With r2SCAN meta-GGA, we obtain for MnCrAs (P4/nmm, tetragonal) a largest atomic magnetic moment of 4.00 μB, a saturation magnetic polarisation Js of 0.00 T, an unsigned degree of spin polarisation at EF of 0.0 % and an energy of the lowest non-ferromagnetic order relative to the ferromagnetic state of -234 meV per magnetic atom. When MnCrAs (P4/nmm) is measured, the ordered moment is 3.14 μB (Cu2Sb type, for Mn, M(II) site, mainly Mn). With r2SCAN meta-GGA, we obtain for WCrN2 (Amm2, orthorhombic) a largest atomic magnetic moment of 2.84 μB, a saturation magnetic polarisation Js of 0.00 T and an energy of the lowest non-ferromagnetic order relative to the ferromagnetic state of -425 meV per magnetic atom. Calculations on ScMnO3 (Cc, monoclinic) with r2SCAN meta-GGA (remark: the magnetic order is undecided) yield a largest atomic magnetic moment of 3.29 μB, a saturation magnetic polarisation Js of 0.86 T and an energy of the lowest non-ferromagnetic order relative to the ferromagnetic state of 4.7 meV per magnetic atom. Experimentally, ScMnO3 (hexagonal YMnO3 type, P63cm) has an ordered moment of 4 μB (for Mn, approximate, neutron diffraction). Calculations on ThMnO (P4/nmm, tetragonal) with r2SCAN+rVV10 yield a largest atomic magnetic moment of 4.29 μB, a saturation magnetic polarisation Js of 0.00 T, an unsigned degree of spin polarisation at EF of 0.0 % and an energy of the lowest non-ferromagnetic order relative to the ferromagnetic state of -49.9 meV per magnetic atom. With r2SCAN meta-GGA, we obtain for LuFe4Ge2 (Pnnm) a largest atomic magnetic moment of 2.65 μB, a saturation magnetic polarisation Js of 1.09 T and an unsigned degree of spin polarisation at EF of 10 %. In the lab, it shows an ordered moment of 0.44 μB (orthorhombic low-temperature phase, powder, for Fe, neutron diffraction). With r2SCAN+U, we obtain for FeGe2SbO8 (Pm, monoclinic) a largest atomic magnetic moment of 3.97 μB, a saturation magnetic polarisation Js of 0.00 T and an energy of the lowest non-ferromagnetic order relative to the ferromagnetic state of -17 meV per magnetic atom. Calculations on ReFeBa2O6 (P-6m2, hexagonal) with r2SCAN meta-GGA yield a largest atomic magnetic moment of 3.75 μB, a saturation magnetic polarisation Js of 0.00 T, an unsigned degree of spin polarisation at EF of 0.0 % and an energy of the lowest non-ferromagnetic order relative to the ferromagnetic state of -5.4 meV per magnetic atom. In experiments on ReFeBa2O6 (Fm-3m), the saturation moment per atom is 0.306 μB. Calculations on iron pyroborate (P-1, triclinic) with r2SCAN+U yield a largest atomic magnetic moment of 3.43 μB, a saturation magnetic polarisation Js of 0.00 T and an energy of the lowest non-ferromagnetic order relative to the ferromagnetic state of -4 meV per magnetic atom. With r2SCAN+U, we obtain for Cs2NiPO5H (Cc, monoclinic) (remark: the magnetic order is undecided) a largest atomic magnetic moment of 1.68 μB, a saturation magnetic polarisation Js of 0.13 T and an energy of the lowest non-ferromagnetic order relative to the ferromagnetic state of 0.0 meV per magnetic atom. With r2SCAN+rVV10, we obtain for FeCr2Te4 (C2/m) a largest atomic magnetic moment of 3.25 μB, a saturation magnetic polarisation Js of 0.67 T, an unsigned degree of spin polarisation at EF of 36 % and an energy of the lowest non-ferromagnetic order relative to the ferromagnetic state of 16 meV per magnetic atom. With r2SCAN+U+rVV10, we obtain for CoNa2O3 (Cmc21, orthorhombic) a largest atomic magnetic moment of 2.90 μB, a saturation magnetic polarisation Js of 0.00 T and an energy of the lowest non-ferromagnetic order relative to the ferromagnetic state of -221.5 meV per magnetic atom. With r2SCAN+rVV10, we obtain for CmBr3 (Cmcm) a largest atomic magnetic moment of 6.77 μB, a saturation magnetic polarisation Js of 0.00 T and an energy of the lowest non-ferromagnetic order relative to the ferromagnetic state of -2 meV per magnetic atom.